Calculated properties

[GGA-PBEsol] strontium titanium manganese oxide (Sr2TiMnO6) (P4/mmm), biaxial ε∥ = +0.8%, (001) plane (remark: not the ground state): lattice parameter a = 3.888 Å, lattice parameter c = 7.618 Å, calculated density = 5.394 g cm⁻³, ⟨dNN⟩ = 2.068 Å, shortest O nearest-neighbour distance = 1.862 Å, distance from O to its farthest first-shell neighbor = 1.947 Å
[GGA-PBEsol] barium iron nitride (Ba3FeN3) (P63/m), biaxial ε∥ = -1.5%, (0001) plane: lattice parameter a = 7.842 Å, lattice parameter c = 5.634 Å, calculated density = 5.643 g cm⁻³, ⟨dNN⟩ = 2.181 Å, shortest Fe nearest-neighbour distance = 1.719 Å, distance from Fe to its farthest first-shell neighbor = 1.719 Å
[GGA-PBE] tantalum sulfide (Ta3S2) (Aem2), biaxial ε∥ = -3%, (100) plane: lattice parameter a = 7.651 Å, cell length b = 16.87 Å, lattice parameter c = 5.478 Å, calculated density = 11.41 g cm⁻³, ⟨dNN⟩ = 2.460 Å, shortest S nearest-neighbour distance = 2.407 Å [expt.: Ta3S2 (Aem2): a = 7.478, b = 17.222, c = 5.605 Å (diffraction, on the paper's own axes)]
[GGA-PBE] ZrTiSi2 (Pmn21): lattice parameter a = 3.727 Å, cell length b = 6.772 Å, lattice parameter c = 5.183 Å, calculated density = 4.957 g cm⁻³, ⟨dNN⟩ = 2.545 Å, shortest Si nearest-neighbour distance = 2.442 Å
[r²SCAN] ordered Ta0.75Nb0.25NO (Cm), biaxial ε∥ = +2%, (001) plane: lattice parameter a = 13.35 Å, cell length b = 3.939 Å, lattice parameter c = 6.688 Å, calculated density = 7.515 g cm⁻³, ⟨dNN⟩ = 1.955 Å, shortest Ta nearest-neighbour distance = 1.910 Å
[rVV10] PdSeS (P21/c): lattice parameter a = 5.729 Å, cell length b = 5.825 Å, lattice parameter c = 7.659 Å, calculated density = 5.654 g cm⁻³, ⟨dNN⟩ = 2.324 Å, lattice parameter β (conventional cell) = 91.87 °
[GGA-PBEsol] Ga2AlN3 (Cm), -1.5% biaxial strain in the (001) plane: lattice parameter a = 11.45 Å, cell length b = 3.111 Å, lattice parameter c = 7.570 Å, calculated density = 5.314 g cm⁻³, ⟨dNN⟩ = 1.903 Å, shortest Ga nearest-neighbour distance = 1.918 Å
[GGA-PBE] lead titanium tin oxide (Pb3Ti2SnO9) (Cm), biaxial ε∥ = +1.5%, (001) plane: lattice parameter a = 11.38 Å, cell length b = 5.554 Å, lattice parameter c = 7.275 Å, calculated density = 7.259 g cm⁻³, ⟨dNN⟩ = 2.024 Å, shortest O nearest-neighbour distance = 1.729 Å
[GGA-PBEsol] lanthanum yttrium aluminum oxide (LaYAl2O6) (R32): lattice parameter a = 5.309 Å, lattice parameter c = 12.85 Å, calculated density = 5.998 g cm⁻³, ⟨dNN⟩ = 1.983 Å
[PBE+D3(BJ)] W3ReS2Se6 (Pm): lattice parameter a = 5.607 Å, cell length b = 3.218 Å, lattice parameter c = 12.65 Å, calculated density = 9.283 g cm⁻³, ⟨dNN⟩ = 2.483 Å, lattice parameter β (conventional cell) = 90.02 °
[GGA-PBE] Al3AsSb2 (P3m1): lattice parameter a = 4.278 Å, lattice parameter c = 21.16 Å, calculated density = 3.955 g cm⁻³, ⟨dNN⟩ = 2.590 Å, shortest As nearest-neighbour distance = 2.500 Å, distance from As to its farthest first-shell neighbor = 2.578 Å
[DFT-LDA] hexagonal close-packed thulium, biaxial ε∥ = -3%, (0001) plane: lattice parameter a = 3.307 Å, lattice parameter c = 5.630 Å, calculated density = 10.52 g cm⁻³, ⟨dNN⟩ = 3.307 Å, shortest Tm nearest-neighbour distance = 3.307 Å, distance from Tm to its farthest first-shell neighbor = 3.401 Å [expt.: unstrained Tm (hexagonal, P63/mmc): a = 3.54 Å, density = 9.33 g/cm³ (293 K)]
[GGA-PBEsol] Li-Zr-Pt compound LiZrPt2 (Fm-3m), at a pressure of 6 GPa: lattice parameter a = 6.268 Å, calculated density = 13.17 g cm⁻³, ⟨dNN⟩ = 2.714 Å, shortest Zr nearest-neighbour distance = 2.714 Å, distance from Zr to its farthest first-shell neighbor = 2.714 Å, ΔV/V0 = -3.511 %
[GGA-PBE] TaNb2 (Fmmm): lattice parameter a = 3.311 Å, cell length b = 4.697 Å, lattice parameter c = 14.06 Å, calculated density = 11.14 g cm⁻³, ⟨dNN⟩ = 2.868 Å, shortest Nb nearest-neighbour distance = 2.868 Å
[r²SCAN] hafnium germanide (Hf3Ge2) (P4/mbm), biaxial ε∥ = -1%, (110) plane: lattice parameter a = 7.106 Å, lattice parameter c = 3.665 Å, calculated density = 12.22 g cm⁻³, ⟨dNN⟩ = 2.689 Å, shortest Ge nearest-neighbour distance = 2.600 Å, distance from Ge to its farthest first-shell neighbor = 2.834 Å [expt.: unstrained Hf3Ge2 (U3Si2 type, P4/mbm): a = 7.06, c = 3.72 Å]
[PBE+U] Eu2SrTi3O9 (P63/mmc): lattice parameter a = 5.624 Å, lattice parameter c = 13.87 Å
[GGA-PBE] iron cobalt fluoride (FeCoF4) (Cmmm), ε_[010] = -0.8%, uniaxial: lattice parameter a = 6.685 Å, cell length b = 6.735 Å, lattice parameter c = 3.260 Å, calculated density = 4.317 g cm⁻³, ⟨dNN⟩ = 2.019 Å, shortest Fe nearest-neighbour distance = 2.009 Å
[GGA-PBEsol] CdSnO3 (cadmium metastannate) (R32): lattice parameter a = 5.581 Å, lattice parameter c = 14.42 Å, calculated density = 7.151 g cm⁻³, ⟨dNN⟩ = 2.115 Å, minimum pair distance r_min around Sn sites = 2.071 Å [expt.: CdSnO3 (perovskite type, Pnma): density = 7.615 g/cm³ (X-ray cell volume)]
[GGA-PBEsol] ordered LiTa0.5Nb0.5Se3 (P4/m): lattice parameter a = 6.673 Å, lattice parameter c = 5.005 Å, calculated density = 5.673 g cm⁻³, ⟨dNN⟩ = 2.591 Å
[GGA-PBEsol] Pb2ZrTiO6 (Pmm2): lattice parameter a = 4.012 Å, cell length b = 7.941 Å, lattice parameter c = 4.264 Å, calculated density = 7.940 g cm⁻³, ⟨dNN⟩ = 2.036 Å, shortest Zr nearest-neighbour distance = 1.969 Å
[GGA-PBEsol] Au3Cd2 (C2/m), +0.5% uniaxial strain along [010]: lattice parameter a = 9.114 Å, cell length b = 4.169 Å, lattice parameter c = 6.466 Å, calculated density = 15.11 g cm⁻³, ⟨dNN⟩ = 2.876 Å, shortest Cd nearest-neighbour distance = 2.874 Å
[GGA-PBE] AsTaTe4 (Cmmm), at 2 GPa: lattice parameter a = 9.563 Å, cell length b = 9.640 Å, lattice parameter c = 3.915 Å, calculated density = 7.052 g cm⁻³, ⟨dNN⟩ = 2.765 Å, shortest As nearest-neighbour distance = 2.820 Å
[GGA-PBE] cadmium carbide (CdC6) (P6/mmm), at a pressure of 4.5 GPa: lattice parameter a = 4.247 Å, lattice parameter c = 6.076 Å, calculated density = 3.228 g cm⁻³, ⟨dNN⟩ = 1.692 Å, shortest C nearest-neighbour distance = 1.415 Å, distance from C to its farthest first-shell neighbor = 1.416 Å
[GGA-PBEsol] LiOH (anhydrous lithium hydroxide) (R3m): lattice parameter a = 3.404 Å, lattice parameter c = 6.733 Å, calculated density = 1.766 g cm⁻³, ⟨dNN⟩ = 1.302 Å, shortest O nearest-neighbour distance = 0.985 Å, distance from O to its farthest first-shell neighbor = 0.985 Å [expt.: LiOH (tetragonal, P4/nmm): density = 1.45 g/cm³]
[GGA-PBEsol] titanium vanadium oxide (TiVO4) (P21/m), ε_[010] = -2%, uniaxial: lattice parameter a = 5.755 Å, cell length b = 3.596 Å, lattice parameter c = 9.113 Å, calculated density = 2.868 g cm⁻³, ⟨dNN⟩ = 1.781 Å, shortest O nearest-neighbour distance = 1.693 Å
[r²SCAN] β-HGaO2, biaxial ε∥ = +2%, (001) plane: lattice parameter a = 3.017 Å, cell length b = 4.433 Å, lattice parameter c = 4.843 Å, calculated density = 5.267 g cm⁻³, ⟨dNN⟩ = 1.397 Å, shortest Ga nearest-neighbour distance = 1.936 Å [expt.: unstrained HGaO2 (phase not stated): density = 5.23 g/cm³ (orthorhombic)]
[GGA-PBEsol] ordered Sc0.5In0.5N (R-3m), biaxial ε∥ = +2%, (0001) plane: lattice parameter a = 3.317 Å, lattice parameter c = 15.39 Å, calculated density = 6.379 g cm⁻³, ⟨dNN⟩ = 2.287 Å, shortest N nearest-neighbour distance = 2.268 Å, distance from N to its farthest first-shell neighbor = 2.343 Å
[PBE+U] barium silver chromium fluoride (BaAgCrF6) (P-31c): lattice parameter a = 5.919 Å, lattice parameter c = 10.52 Å
[GGA-PBEsol] Rh6B2Sn5 (P-62m), ε_[11-20] = +1.6%, uniaxial: lattice parameter a = 6.577 Å, lattice parameter c = 5.534 Å, calculated density = 9.769 g cm⁻³, ⟨dNN⟩ = 2.379 Å, shortest Sn nearest-neighbour distance = 2.651 Å, distance from Sn to its farthest first-shell neighbor = 2.882 Å [expt.: unstrained Rh6B2Sn5 (P-62m): a = 6.548, c = 5.573 Å (diffraction)]
[r²SCAN] strontium hafnium manganese oxide (Sr3HfMn2O9) (P4mm), biaxial ε∥ = -2.25%, (001) plane: lattice parameter a = 3.861 Å, lattice parameter c = 11.93 Å, calculated density = 6.490 g cm⁻³, ⟨dNN⟩ = 2.047 Å, shortest Sr nearest-neighbour distance = 2.581 Å, distance from Sr to its farthest first-shell neighbor = 3.152 Å
[GGA-PBE] calcium zinc oxide (Ca2ZnO3) (Immm), biaxial ε∥ = +1.2%, (001) plane: lattice parameter a = 3.333 Å, cell length b = 4.817 Å, lattice parameter c = 9.737 Å, calculated density = 4.111 g cm⁻³, ⟨dNN⟩ = 2.278 Å, shortest O nearest-neighbour distance = 2.244 Å
[PBE+U] Eu-Co-Ga compound EuCo6Ga6 (P6/mmm): lattice parameter a = 5.077 Å, lattice parameter c = 8.202 Å